First-principles data

ordered Ga0.5Al0.5N [P3m1], +1% biaxial strain parallel to (0001)
functional: GW (G0W0 from PBEsol)
theoretical smallest direct gap: 4.219 eV

cubic SnBaO3, uniaxially strained by -1.5% along [001], zero transverse strain
functional: revPBE
theoretical smallest direct gap: 1.115 eV
observed: unstrained SnBaO3 (cubic perovskite, Pm-3m): smallest direct gap = 3.1 eV (single crystal, optical transmission)

ZrSnPtSe6 [R3]
functional: HSE06@PBE
theoretical smallest direct gap: 1.692 eV

ordered Hg0.5Zn0.5S [P3m1], -3.6% biaxial strain parallel to (0001)
functional: GW (G0W0 from PBE)
theoretical smallest direct gap: 0.931 eV